formula  symmetry  experiment  theory  result
IrDySi  Pnma  -  r²SCAN  average phonon frequency of the Dy atoms 116 cm^-1; average phonon frequency of the Ir atoms 110 cm^-1; average phonon frequency of the Si atoms 306 cm^-1
B8O  Pm  -  r²SCAN  average phonon frequency of the B atoms 752 cm^-1; average phonon frequency of the O atoms 646 cm^-1
AlH3  Fd-3m  -  r²SCAN  average phonon frequency of the Al atoms 304 cm^-1; average phonon frequency of the H atoms 1143 cm^-1
AlCaAsO  P63mc  -  r²SCAN  average phonon frequency of the Ca atoms 186 cm^-1; average phonon frequency of the Al atoms 356 cm^-1; average phonon frequency of the As atoms 171 cm^-1; average phonon frequency of the O atoms 393 cm^-1
NdTlSe2  R-3m  -  r²SCAN+rVV10  average phonon frequency of the Tl atoms 43 cm^-1; average phonon frequency of the Nd atoms 106 cm^-1; average phonon frequency of the Se atoms 123 cm^-1
AlPdLiF6  P-31c  -  r²SCAN  average phonon frequency of the Li atoms 382 cm^-1; average phonon frequency of the Pd atoms 161 cm^-1; average phonon frequency of the Al atoms 457 cm^-1; average phonon frequency of the F atoms 327 cm^-1
CsSbP2O8  P-3  -  r²SCAN  average phonon frequency of the Cs atoms 56 cm^-1; average phonon frequency of the Sb atoms 243 cm^-1; average phonon frequency of the P atoms 641 cm^-1; average phonon frequency of the O atoms 513 cm^-1
TaIr3Ba4O12  R-3m  -  r²SCAN  average phonon frequency of the Ba atoms 99 cm^-1; average phonon frequency of the Ir atoms 195 cm^-1; average phonon frequency of the Ta atoms 183 cm^-1; average phonon frequency of the O atoms 424 cm^-1
CoMgF6  R-3  -  r²SCAN+U  average phonon frequency of the Mg atoms 316 cm^-1; average phonon frequency of the Co atoms 393 cm^-1; average phonon frequency of the F atoms 337 cm^-1
TaSe2  P-6m2  TaSe2 (1T, commensurate CDW (star-of-David), triclinic AC stacking, P-1): Debye temperature = 206 K (single crystal, calorimetric, specific heat)  r²SCAN+rVV10  centroid of the phonon DOS 163 cm^-1; Debye temperature from the first moment of the phonon density of states 313 K; largest phonon band gap 9 cm^-1; zero-point energy 30.3 meV/atom; heat capacity per unit mass at constant volume and 298 K 0.208 J/g·K
AlCrRhO6  P42nm  -  r²SCAN  average phonon frequency of the Al atoms 386 cm^-1; average phonon frequency of the Cr atoms 285 cm^-1; average phonon frequency of the Rh atoms 265 cm^-1; average phonon frequency of the O atoms 485 cm^-1
Li2PdO2  Immm  -  r²SCAN  average phonon frequency of the Li atoms 404 cm^-1; average phonon frequency of the Pd atoms 190 cm^-1; average phonon frequency of the O atoms 440 cm^-1
Sn2Mn3  Pnma  -  r²SCAN  average phonon frequency of the Mn atoms 171 cm^-1; average phonon frequency of the Sn atoms 114 cm^-1
LaRhB2O6  R-3  -  r²SCAN  average phonon frequency of the La atoms 115 cm^-1; average phonon frequency of the Rh atoms 253 cm^-1; average phonon frequency of the B atoms 889 cm^-1; average phonon frequency of the O atoms 504 cm^-1
spinel Sc2MgSe4  Fd-3m  -  r²SCAN  average phonon frequency of the Mg atoms 237 cm^-1; average phonon frequency of the Sc atoms 196 cm^-1; average phonon frequency of the Se atoms 139 cm^-1
ordered GaSb0.5P0.5  I-42d  -  r²SCAN  average phonon frequency of the Ga atoms 170 cm^-1; average phonon frequency of the Sb atoms 136 cm^-1; average phonon frequency of the P atoms 303 cm^-1
AuBa5I5  C2/m  -  r²SCAN+rVV10  centroid of the phonon DOS 67 cm^-1; Debye temperature from the first moment of the phonon density of states 128 K; largest phonon band gap 0 cm^-1; zero-point energy 12.5 meV/atom; heat capacity per unit mass at constant volume and 298 K 0.179 J/g·K
MnCo6Al5  Cmmm  -  r²SCAN  average phonon frequency of the Mn atoms 243 cm^-1; average phonon frequency of the Co atoms 223 cm^-1; average phonon frequency of the Al atoms 328 cm^-1
CaLa2RhO6  P21/c  -  r²SCAN  centroid of the phonon DOS 303 cm^-1; Debye temperature from the first moment of the phonon density of states 581 K; largest phonon band gap 26 cm^-1; zero-point energy 56.3 meV/atom; heat capacity per unit mass at constant volume and 298 K 0.395 J/g·K
TaScSi2O8  I-4m2  -  r²SCAN  average phonon frequency of the Sc atoms 297 cm^-1; average phonon frequency of the Ta atoms 185 cm^-1; average phonon frequency of the Si atoms 600 cm^-1; average phonon frequency of the O atoms 519 cm^-1
Ca2AgCuF8  P-1  -  r²SCAN  average phonon frequency of the Ag atoms 149 cm^-1; average phonon frequency of the Ca atoms 219 cm^-1; average phonon frequency of the Cu atoms 208 cm^-1; average phonon frequency of the F atoms 279 cm^-1
AlSr2O4  I4/mmm  -  r²SCAN  centroid of the phonon DOS 302 cm^-1; Debye temperature from the first moment of the phonon density of states 580 K; largest phonon band gap 0 cm^-1; zero-point energy 56.2 meV/atom; heat capacity per unit mass at constant volume and 298 K 0.539 J/g·K
ZnMnTi2O6  R3  -  r²SCAN+U  average phonon frequency of the Zn atoms 161 cm^-1; average phonon frequency of the Mn atoms 195 cm^-1; average phonon frequency of the Ti atoms 321 cm^-1; average phonon frequency of the O atoms 433 cm^-1
Na2GeTeO6  P-31c  -  r²SCAN  average phonon frequency of the Na atoms 206 cm^-1; average phonon frequency of the Ge atoms 285 cm^-1; average phonon frequency of the Te atoms 256 cm^-1; average phonon frequency of the O atoms 482 cm^-1